First-principles data

With HSE06+D3, we obtain for In2BP3O12 (space group P63/m, #176) a cell volume per atom of 12.4 Å3/atom. As measured, it has a volume of 12.42 Å³/atom (293 K, diffraction). With DFT-PBE, we obtain for Pd2Ga (space group Pnma) a lattice constant a of 5.580 angstrom, a b of 4.101 angstrom and a unit-cell parameter c of 7.884 angstrom. Experimentally, it has a = 5.483, b = 4.056, c = 7.786 Å (295 K, diffraction, on the paper's own axes). With BEEF-vdW, we obtain for nine-layer rhombohedral BaRuO3 a ΔEf of -1.84 eV per atom. Calculations on Ca3Ga3TaSi2O14 (space group P321, #150) with DFT-r2SCAN yield a cohesive energy of 6.03 eV per atom. Calculations on In4Te3 (space group Pnnm, #58) with r2SCANh yield a calculated bandgap of 0.80 eV. When In4Te3 (Pnnm) is measured, the band gap is 0.48 eV. With revTPSS, we obtain for RbFeMo2O8 (space group P-3m1, #164) a ΔEf of -1.81 eV per atom. With r2SCAN0, we obtain for rutile ZnF2 (remark: of the electrons alone, at long wavelengths) a refr. index of 1.50 and a Δn of 0.0295. In experiments on ZnF2 (P42/mnm), the refractive index is 1.497 (rutile, single crystal). With DFT-r2SCAN, we obtain for paraelectric SbSI (crystal structure from r2SCAN with D4 dispersion) a high-frequency dielectric constant ε∞ of 8.76. As measured, SbSI (phase not stated) has an electronic permittivity of 10 (along c, 295 K). Calculations on galena (PbS) (space group Fm-3m, #225) with r2SCAN+rVV10 yield a longitudinal acoustic velocity (vL) of 3.72 km/s, a transverse sound velocity vt of 2.09 km/s and a Debye temperature of 225 K. Experimentally, it has a longitudinal speed of sound of 3.46 km/s (NaCl type), a transverse speed of sound of 1910 m/s (NaCl type) and a Debye temperature of 228 K. Calculations on Na2ZnSn2S6 (space group Fdd2, #43) (r2SCAN+rVV10 optimized structure) with DD-r2SCANH with spin-orbit coupling yield a calculated direct gap Eg^dir of 3.56 eV. Experimentally, Na2ZnSn2S6 (Fdd2) has a band gap of 2.71 eV (orthorhombic). Calculations on TlSe-type TlInSe2 with BEEF-vdW yield an elastic stiffness coefficient c33 of 66.3 GPa, an elastic stiffness coefficient c44 of 9.1 GPa and an elastic stiffness coefficient c66 of 8.6 GPa. In experiments on TlInSe2 (I4/mcm), the C33 is 83.54 GPa (single crystal, ultrasonic pulse-echo overlap), the C44 is 11.88 GPa (single crystal, ultrasonic pulse-echo overlap) and the C66 is 11.24 GPa (single crystal, ultrasonic pulse-echo overlap). With r2SCAN+D3, we obtain for cubic Sc2O3 a calculated bandgap of 4.45 eV. In the lab, Sc2O3 (Ia-3) shows a band gap of 6.3 eV.